According to PBE, Hf1 Se6 Sn1 Sr2 [C2/m, monoclinic] (pressurized to 1.5 GPa) has a cell length a of 12.75 angstrom, a b of 7.266 angstrom, a c lattice constant of 7.401 angstrom, a crystal density of 5.688 g/cm^3, an average nearest-neighbor distance ⟨d$_{NN}$⟩ of 2.737 angstrom and an average Se-site bond length (2 nearest neighbors) of 2.682 angstrom.
According to TPSS, ordered Hf$_{0.5}$Zr$_{0.5}$VS$_4$ [P2/m, monoclinic] has a DOS within ~0.4 eV of E$_F$ of 0.463 states/eV per atom, a degree of spin polarisation around E$_F$ of 74.77 % and a largest single-site spin moment (m$_{max}$) of 1.095 μB.
According to r2SCAN, a freestanding sheet of Mo1 O3 (biaxial in-plane strain ε = -1%) has an electron affinity (EA) of 6.8 eV.
According to mBJ, MgZnGe2O6 [R3] has a conduction-band effective mass of 0.38 m_e.
At the PBEsol level, Ir2 Ru1 Si6 [I4/mmm, tetragonal] shows a DOS within ~0.2 eV of E$_F$ of 0.436 states/eV per atom.
At the AM05 level, Al1 In2 O6 Sc1 [R3, rhombohedral] (in the ScGa$_2$AlO$_6$ lattice) shows a computed smallest valence-to-conduction band gap at the same k-point of 3.607 eV.
At the rev-vdW-DF2 level, Cl1 H1 Li2 [R-3m, rhombohedral] ([1-100] axis strained uniaxially by +3%) shows a volume of 13 A^3/atom.
At the PBE level, C5 Si2 Sn1 [P3m1, trigonal] shows a lowest zone-center optical phonon frequency (negative if imaginary) of 87.16 cm^-1.
At the PBEsol level, Co3Cu [P4/mmm] shows a cell length a of 2.455 angstrom, a c lattice constant of 7.049 angstrom, a crystal density of 9.396 g/cm^3 and an average nearest-neighbor distance ⟨d$_{NN}$⟩ of 2.436 angstrom.
According to r2SCAN, Al2 La1 Lu1 O6 [I-42m, tetragonal] has a conduction-band effective mass of 0.69 m_e.
At the mBJ level, K1 O6 Sc1 Ti2 [Fm-3m, cubic] shows a computed smallest valence-to-conduction band gap at the same k-point of 1.657 eV.
At the r2SCAN level, Cu1 S3 Ta1 [Pnma, orthorhombic] (under biaxial strain of +0.5% in the (001) plane) shows a longest S–neighbour distance in the first coordination sphere of 2.749 angstrom and a relative change in the (001) interplanar spacing of -0.574 %.
When SiO2 (amorphous) is measured, the electron mass is 0.5 m_e (film, tunnelling effective mass, thermally grown thin oxide, Fowler-Nordheim tunnelling). According to r2SCAN, beta-tridymite SiO2 [P63/mmc] has a conduction-band effective mass of 0.60 m_e.
At the PBE level, Nb1 O4 W1 [P2$_1$/c, monoclinic] shows an average Nb-site bond length (6 nearest neighbors) of 2.067 angstrom.
According to PBEsol, Te3 Tl5 [I4/mcm, tetragonal] (ε$_{biax}$ = +2% in the (100) plane, all other strains zero) (remark: doubtful) has a strain energy per atom of 5.400 meV/atom.
In experiments on unstrained TiAl2 (Cmmm), the volume is 16.09 Å³/atom (diffraction). At the PBE level, ZrGa2-type TiAl$_2$ ([010] axis strained uniaxially by +1%) shows a volume of 16 A^3/atom.